crystal, symmetry, case, functional, calculated bandgap [eV], observed
InGaAl2O6, "Cm, monoclinic", -, WC, 2.4, -
TiGe2O6(001) surface, "C2, monoclinic", thickness t = 5.9 Å, HSE06, 4.4, -
rock-salt PbSe, Fm-3m, "(001) surface, 15.6 Å film", HSE06, 1.2, "bulk PbSe (Fm-3m): band gap = 0.27 eV (powder, diffuse reflectance)"
B-Ta2O5, C2/c, "(001) surface, 13.4 Å film", r2SCAN, 3.2, bulk Ta2O5 (phase not stated): band gap = 4.0 eV (approximate)
NaGaSSe, "P3m1, trigonal", -, PBE0, 2.6, -
zinc-blende GaN, F-43m, -, LDA, 1.9, "band gap = 3.23 eV (cubic, 300 K)"
arsenopyrite-type RuSbS(001) surface, -, thickness t = 8.6 Å, HSE06, 0.0, -
rock-salt ZnO, Fm-3m, -, PBE0@PBE, 3.4, ZnO (phase not stated): band gap = 3.37 eV (intrinsic ZnO)